{"formula": "CaAuP", "sg": "P63/mmc", "xc": "DFT-PBEsol", "volume [Å3/atom]": 20.2, "lab value": "volume = 20.47 Å³/atom (diffraction)"}